chalcopyrite LiInS2 (I-42d) / DFT-r2SCAN / density ρ 3.38 g/cm^3 / E_hull (compound itself excluded from the hull) -62 meV atom⁻¹ / cohesive energy 3.60 eV/atom; vs lab value: LiInS2 (orthorhombic, Pna21): density 3.54 g/cm³
cubic thallium fluorosilicate (Tl2SiF6) (Fm-3m) / DFT-r2SCAN / formation energy from the elements -2.87 eV/atom
orthorhombic Na3Sn (Immm) / DFT-r2SCAN / formation energy from the elements -0.19 eV/atom
rhombohedral B4CTa2V (R-3m) / DFT-r2SCAN / magnetic moment per atom 0.00 μ_B/atom
trigonal CaN2Zn2 (P-3m1) / DFT-r2SCAN / calculated direct band gap 1.13 eV; vs lab value: band gap 1.9 eV (crystalline CaN2Zn2, powder, 300 K, optical absorption)
orthorhombic Al4CrH5O10 (Pnma) / r²SCAN+rVV10 / atomic volume 7.5 Å^3/atom
LiCu2S2 (I4/mmm) / DFT-r2SCAN / magnetic moment per atom 0.00 μ_B/atom
B3 aluminum monophosphide / DFT-r2SCAN / ε_∞ 7.33 / min ω_opt(Γ) 439 cm-1 / max. Gamma-point phonon frequency (incl. LO/TO splitting) 500 cm-1 / polar coupling factor 1/ε(∞) − 1/ε(0) 0.0312; vs lab value: electronic permittivity 7.4 (cubic)
tetragonal Al3Li5P2Si2 (P-4m2) / DFT-HSE06 / formation energy from the elements -0.54 eV/atom
cubic HgMg2Pd (Fm-3m) / r²SCAN, for the best-conducting or the mean polarisation / first plasmon energy E_p (best-conducting or mean polarisation) 8.02 eV
hexagonal potassium metaniobate (KNbO3) (P63/mmc) / DFT-HSE06 / calculated VBM–CBM gap 2.88 eV
tetragonal AlBe3Y (I-4m2) / DFT-r2SCAN / formation energy from the elements -0.17 eV/atom
tetragonal Li2O4SiTl2 (I-42m), wavelength: 1064 / crystal optics for second-harmonic generation (r²SCAN's bands, shifted to HSE06's gap) / walk-off angle ρ for the best phase-matched direction at 1064 nm 1.6 ° / birefringence at 1064 nm 0.081 / minimum phase-matchable second-harmonic wavelength λ_SH 502 nm
BaZn5 (P6/mmm) / DFT-r2SCAN / bandwidth of hyperbolic dispersion 0.00 eV / C* value in CIELAB colour space 4 / CIELAB L* 85 / a* value -1 / color coordinate b* -4 / lowest plasma energy E_p over electric-field directions 5.02 eV
KZr3AsS4 (P2/m) / r²SCAN+rVV10 / bandwidth of hyperbolic dispersion 0.75 eV / C* value in CIELAB colour space 15 / CIELAB L* 49 / a* value -4 / color coordinate b* -15 / lowest plasma energy E_p over electric-field directions 0.04 eV
monoclinic BrSeSr (P21/c) / DFT-r2SCAN / formation energy from the elements -1.99 eV/atom
cubic Mo2NbTi (Fm-3m) / DFT-r2SCAN / magnetic moment per atom 0.00 μ_B/atom
orthorhombic HfIrSi (Pnma) / anisotropic Eliashberg theory in PBEsol / critical temperature within the anisotropic Migdal–Eliashberg formalism 4.3 K; vs lab value: superconducting temperature 3.5 K (C37 (Co2Si type))
orthorhombic potassium nitrite (KNO2) (Imm2) / DFT-r2SCAN / magnetic moment per atom 0.00 μ_B/atom
tetragonal BaP2Re2 (I4/mmm) / DFT-r2SCAN / density ρ 9.28 g/cm^3 / E_hull (compound itself excluded from the hull) 48 meV atom⁻¹ / cohesive energy 5.41 eV/atom / density of states at the Fermi energy 0.62 per eV per atom
rhombohedral calcium carbonate (CaCO3) (R32) / DFT-PBEsol / magnetic moment per atom 0.00 μ_B/atom
La2CoNiGa (Imm2) / DFT-r2SCAN / magnetic moment per atom 0.29 μ_B/atom
monoclinic lithium metaantimonate (LiSbO3) (C2/m) / DFT-HSE06 / calculated direct band gap 4.83 eV
monoclinic Al2C3PaY (P21/m) / DFT-r2SCAN / formation energy from the elements -0.46 eV/atom
trigonal CaCu2Ge2Na (P-3m1) / DFT-r2SCAN / atomic volume 18.3 Å^3/atom
ternary skutterudite Ge3Rh2Se3 / r²SCAN+rVV10 / atomic volume 19.6 Å^3/atom
hexagonal lithium molybdenum selenide (LiMo3Se3) (P63/m) / DFT-r2SCAN / density ρ 5.65 g/cm^3 / cohesive energy 4.42 eV/atom
orthorhombic Na6Te5 (Imm2) / DFT-r2SCAN / atomic volume 31.4 Å^3/atom
Li2TiO3 (Pmmn) / DFT-r2SCAN / atomic volume 8.6 Å^3/atom; vs lab value: Li2TiO3 (C2/c): volume 8.86 Å³/atom (diffraction)
(101) monoclinic FeNiSi2 surface (P21), no spin / DFT-r2SCAN / E_surf 2.02 J/m²
rhombohedral cesium hexafluoroniobate(V) (CsNbF6) (R-3) / GW (G0W0@r²SCAN) / calculated VBM–CBM gap 9.99 eV
hexagonal F6Rb2Th (P-62m), wavelength: 1064 / crystal optics for second-harmonic generation (r²SCAN's bands, shifted to HSE06's gap) / walk-off angle ρ for the best phase-matched direction at 1064 nm 0.9 ° / birefringence at 1064 nm 0.028 / minimum phase-matchable second-harmonic wavelength λ_SH 277 nm